When lanthanum yttrium aluminum oxide (LaY₃Al₄O₁₂) (space group Im3̄m) is calculated with GGA-PBEsol, the mean atomic volume is 10.2 Å³/atom. We ran GGA-PBE on a (100) slab of sodium lanthanum cadmium phosphide (NaLaCd₄P₄) (space group P2/m) (film 14.0 angstroms in thickness) and found that its theoretical minimum direct energy gap is 1.000 eV. Experiment gives Al4C3 (R-3m) a volume of 11.42 Å³/atom (diffraction). We ran PET-OMat-S (machine-learned potential) on rhombohedral Al₄C₃ (space group R3̄m) and found that its mean atomic volume is 11.7 Å³/atom. We ran rSCAN on a neutral zirconium antisite on the tin site in zirconium tin selenide (ZrSnSe₄) (space group Imma) (simulation box of 24 atoms) and found that its average DOS within approximately ±0.4 eV of the Fermi level is 0.183 states/eV per atom.